Simulation summary

In experiments on ZnCr2Se4 (Fd-3m), the density is 5.55 g/cm³ (spinel, X-ray) and the bulk modulus is 74.2 GPa (powder, 300 K, synchrotron XRD in diamond anvil cell). r2SCAN meta-GGA predicts that spinel ZnCr$_{2}$Se$_{4}$ has a shear modulus of 37.6 GPa, a Young's modulus of 97.4 GPa, a Poisson ratio of 0.29, a density of 5.51 g/cm³, a hydrostatic bulk modulus of 78.5 GPa and a universal anisotropy index of 0.25. r2SCAN+rVV10 gives La$_{7}$BiSb$_{2}$N$_{2}$ in I4/mmm a shear modulus of 33.0 GPa, a Young's modulus of 85.1 GPa, a Poisson ratio of 0.29, a density of 7.17 g/cm³, a hydrostatic bulk modulus of 67.8 GPa and a universal anisotropy index of 0.29. r2SCAN meta-GGA gives Ba$_{3}$GaSn$_{2}$O$_{9}$ in P$\bar{3}$m1 a shear modulus of 79.4 GPa, a Young's modulus of 203 GPa, a Poisson ratio of 0.28, a density of 6.96 g/cm³, a hydrostatic bulk modulus of 151 GPa and a universal anisotropy index of 0.02. r2SCAN meta-GGA predicts that Sc$_{6}$Ge$_{2}$SbS$_{3}$ in C2/m has a shear modulus of 54.2 GPa, a Young's modulus of 134 GPa, a Poisson ratio of 0.23, a density of 4.33 g/cm³, a hydrostatic bulk modulus of 83.2 GPa and a universal anisotropy index of 0.35. r2SCAN meta-GGA gives ScPd$_{2}$Au$_{6}$ in C2/m a shear modulus of 39.9 GPa, a Young's modulus of 110 GPa, a Poisson ratio of 0.38, a density of 15.6 g/cm³, a hydrostatic bulk modulus of 151 GPa and a universal anisotropy index of 0.65. r2SCAN meta-GGA predicts that Sr$_{2}$BiZnO$_{5}$ in Cmc2$_{1}$ has a shear modulus of 47.6 GPa, a Young's modulus of 123 GPa, a Poisson ratio of 0.30, a density of 6.77 g/cm³, a hydrostatic bulk modulus of 96.9 GPa and a universal anisotropy index of 0.49. r2SCAN+rVV10 gives La$_{5}$As$_{4}$Se in Immm a shear modulus of 43.9 GPa, a Young's modulus of 110 GPa, a Poisson ratio of 0.25, a density of 6.11 g/cm³, a hydrostatic bulk modulus of 73.0 GPa and a universal anisotropy index of 1.0. r2SCAN meta-GGA predicts that Mg$_{3}$Cu in Pnma has a shear modulus of 25.0 GPa, a Young's modulus of 64.7 GPa, a Poisson ratio of 0.29, a density of 2.92 g/cm³, a hydrostatic bulk modulus of 52.4 GPa and a universal anisotropy index of 0.84.